DFT results

Ta$_{4}$As$_{3}$ (C2/m) by r2SCAN+rVV10 => D$_{calc}$ 11.64 g cm⁻³, energy relative to the most stable decomposition products 72 meV/atom, cohesion energy 6.60 eV/atom, total DOS at the Fermi energy 0.38 per eV per atom
LiRu7N (Imm2) by time-dependent LDA => energy of the dominant peak in the electron energy-loss spectrum from time-dependent DFT 30.1 eV
ZnCo$_{3}$S$_{4}$ (P-4m2) by r2SCAN (remark: without scattering by spins) => lattice thermal conductivity κ$_{a}$ at 300 K from r2SCAN BTE calculations 41.90 W/(m K), lattice contribution to the thermal conductivity along b at 300 K (Boltzmann transport, r2SCAN meta-GGA) 41.90 W/(m K), r2SCAN BTE lattice thermal conductivity along c at 300 K 35.96 W/(m K), average LTC at 300 K excluding isotope scattering, from r2SCAN Boltzmann transport calculations 41.95 W/(m K), lattice contribution to the thermal conductivity at 300 K, maximized over direction (Boltzmann equation, r2SCAN functional) 41.90 W/(m K)
Sc$_{3}$PbBiTe (10-11) surface (P6$_{3}$mc) by r2SCAN+rVV10 => surface energy γ 1.05 J/m²
Sc$_{2}$GeS$_{5}$ (10-1) surface (P-1) by r2SCAN => surface energy γ 0.57 J/m²
PaBO4 (I41/amd) by r2SCAN => bulk modulus B 219 GPa
Be$_{2}$GeSiN$_{4}$ (I-4) by r2SCAN => mean atomic volume 8.8 Å^3/atom
Ba3Lu4O9 (R32) by HSE06 => calculated E$_{g}$ 4.70 eV; vs experimental value: Ba3Lu4O9 (R3): band gap = 5.64 eV (powder, diffuse reflectance)